Computed values

crystal; space group; system; method; remark; result; experimental value
BaHfAs2; R-3m; -; HSE06; -; lowest Γ-point phonon frequency excluding acoustic modes (imaginary reported as negative) 79.53 cm-1; -
In₂B₃P₄As; R3m, no. 160; -; HSE06; -; heat of formation -0.1 eV per atom; -
BaSr3O8; Imm2; -; PBEsol; doubtful: the cell and its end members may not have kept one structure; alloy formation enthalpy from the Cmcm parent compounds SrO₂ and BaO₂ 14.06 meV per atom; -
1T-molybdenum ditelluride; -; -; BEEF-vdW; -; "density of states within about 0.2 eV of the Fermi energy 0.435 states/eV per atom; average Fermi velocity 2.935 10⁵ m/s"; -
cadmium cyanamide; I4̄2d, no. 122; -; r2SCAN; -; "lowest Γ-point phonon frequency excluding acoustic modes (imaginary reported as negative) 24.89 cm-1; orientationally averaged electronic relative permittivity ε_r,∞ 3.297; static refractive index n(0) averaged over directions 1.816; Δn (n_e − n_o) 0.383"; -
stannic oxide; I4̄, no. 82; -; r2SCAN; -; heat of formation -1.4 eV per atom; SnO2 (P42/mnm): formation enthalpy -2 eV/atom (298 K)
MgHg₅ZnTe₇; R3m, no. 160; -; MACE-MPA-0 (machine-learned potential); without LO-TO splitting; highest-frequency Γ mode without LO–TO splitting 237 cm-1; -
Cu₂ZnZrSe₄; I4̄2m, no. 121; -; MACE-MPA-0 (machine-learned potential); -; "elastic stiffness constant C44 8.41 GPa; isotropic Poisson ratio (VRH) 0.419; longitudinal sound velocity v_l (polycrystalline) 3.634 km/s; v_t (polycrystal) 1.357 km/s; θ_D from elastic constants 159.2 K"; -
Na₂InBiI₆; R3, no. 146; -; r²SCAN+D3(BJ); -; volume 41 Å^3/atom; -
Zn3MoN4; Pmn21; -; PET-OMat-S (machine-learned potential); -; volume 12 Å^3/atom; volume 12.33 Å³/atom (295 K, diffraction)
MoZn₄; Im3̄m, no. 229; -; WC; -; "density of states within about 0.2 eV of the Fermi energy 0.687 states/eV per atom; spin polarization near the Fermi level -29.18 %; largest local magnetic moment (spin contribution) 1.145 μ_B"; -
ZrSiN2O; Cc; -; PBEsol; -; ε(0) 9; -
Ti₆N; Cmmm, no. 65; -; r2SCAN; -; volume 15 Å^3/atom; -
ZrMoN; P4/nmm, no. 129; at p = 4 GPa; HSE06; without LO-TO splitting; highest-frequency Γ mode without LO–TO splitting 586 cm-1; -
Zr₃Ti₃Ge₂As; P6̄2m, no. 189; +1% isotropic strain within the (0001) plane; HSE06; -; "density of states within about 0.2 eV of the Fermi energy 0.270 states/eV per atom; strain energy per atom 2.431 meV per atom; average in-plane normal stress (+ tensile, − compressive) 1.978 GPa"; -
P-Ti₃AlC; -; -; HSEsol; -; lowest Γ-point phonon frequency excluding acoustic modes (imaginary reported as negative) 222.4 cm-1; -
MgZnSe₂; R3m, no. 160; +1.5% isotropic strain within the (0001) plane; SOGGA11-X; -; computed lowest direct band-gap energy E_dir 4.360 eV; -
K₃AuS₂; R3̄c, no. 167; -; PET-OMAD-S (machine-learned potential); -; "G_H 9.53 GPa; Hill-averaged Young's modulus 24.83 GPa; elastic stiffness constant C11 30.87 GPa; elastic stiffness constant C12 14.92 GPa; elastic stiffness constant C13 14.34 GPa; elastic stiffness constant C33 42.25 GPa"; -
YTeBr; Pmmn, no. 59; -1% isotropic strain within the (001) plane; DD-RSH-CAM; -; computed band gap 2.4 eV; -
Ba₂Nb₂O₇; C2/m, no. 12; -3% axial strain in the [010] direction; r2SCAN; -; "lattice constant a 8.061 Å; lattice parameter b 10.19 Å; unit cell dimension c 5.505 Å; theoretical density 4.276 g/cc; mean nearest-neighbour (NN) spacing 1.991 Å; smallest first-neighbour distance of oxygen 1.827 Å"; -
Mo₆B₃C; Amm2, no. 38; -1% isotropic strain within the (001) plane; PBEsol; -; "density of states within about 0.2 eV of the Fermi energy 0.499 states/eV per atom; strain energy per atom 2.839 meV per atom; average in-plane normal stress (+ tensile, − compressive) -4.080 GPa"; -
Mg3Co2Ga; P4/mmm; -; SevenNet-l3i5 (machine-learned potential); without LO-TO splitting; highest-frequency Γ mode without LO–TO splitting 321 cm-1; -
Ge₃SnSeTe₃; P4/mmm, no. 123; -; HSE06; -; heat of formation -0.1 eV per atom; -
SbAsN6; R3; +1.5% uniaxial strain along [11-20], other dimensions held; HSE06; -; computed lowest direct band-gap energy E_dir 1.905 eV; -
Sc2RuPd; P4/mmm; -; PBEsol; -; volume 17 Å^3/atom; -
ZnCd₄S₂Se₃; R3m, no. 160; -; r2SCAN; -; heat of formation -0.8 eV per atom; -
antifluorite rubidium monoxide; -; -; PET-MAD-S 1.6 (machine-learned potential); -; volume 26 Å^3/atom; volume 25.52 Å³/atom (diffraction)
tetragonal strontium hafnate; I4/mcm, no. 140; +4.5% isotropic strain within the (100) plane; HSE06+BSE; -; n at 589 nm including e–h interaction 2.141; -
Mg₂ScSn; P4/mmm, no. 123; at p = 6 GPa; r2SCAN; -; "density of states within about 0.2 eV of the Fermi energy 0.333 states/eV per atom; average Fermi velocity 6.934 10⁵ m/s"; -
MoCo2Au2; P-3m1; -; PBEsol; -; "density of states within about 0.2 eV of the Fermi energy 1.009 states/eV per atom; spin polarization near the Fermi level -19.25 %; G_H 38.47 GPa; Hill-averaged Young's modulus 107.7 GPa; elastic stiffness constant C11 253.5 GPa; elastic stiffness constant C12 174.8 GPa"; -
ScIrFeGa; F-43m; -; HSE06; -; "density of states within about 0.2 eV of the Fermi energy 1.009 states/eV per atom; spin polarization near the Fermi level -61.78 %; largest local magnetic moment (spin contribution) 3.073 μ_B"; -
Al₅P₂As₂Sb; R3m, no. 160; -; PBEsol+SOC; doubtful: it includes the strain energy of another functional's geometry; heat of formation -0.4 eV per atom; -